{"formula": "Ca6SiCO2", "sg": "Fm-3m, #225", "xc": "MACE-MPA-0 (machine-learned potential)", "average volume per atom [Å³ per atom]": 20.5}
{"formula": "thallium(I) chloride (TlCl)", "sg": "Fm-3m, #225", "xc": "PET-OMAD-S (machine-learned potential)", "average volume per atom [Å³ per atom]": 31.7, "expt.": "TlCl (Pm-3m): volume = 29.68 Å³/atom (diffraction)"}
{"formula": "HfTiN2", "sg": "P-6m2", "xc": "MACE-MPA-0 (machine-learned potential)", "average volume per atom [Å³ per atom]": 10.6}
{"formula": "tantala (Ta2O5)", "sg": "Pmmn, #59", "xc": "DFT-PBEsol", "average volume per atom [Å³ per atom]": 13.8, "expt.": "Ta2O5 (Pmmm): volume = 12.73 Å³/atom (diffraction)"}
{"formula": "HfSnSeS3", "sg": "C2/m, #12", "xc": "r2SCAN+D3(BJ)", "average volume per atom [Å³ per atom]": 23.8}
{"formula": "GeSb2Te4", "sg": "R-3m", "xc": "PET-MAD-S 1.6 (machine-learned potential)", "average volume per atom [Å³ per atom]": 29.9}
{"formula": "Pt2Pd2AlZn3", "sg": "Fmm2, #42", "xc": "DFT-PBEsol", "average volume per atom [Å³ per atom]": 13.9}
{"formula": "Ta3Ge5Si", "sg": "C2, #5", "xc": "PET-OMat-S (machine-learned potential)", "average volume per atom [Å³ per atom]": 16.2}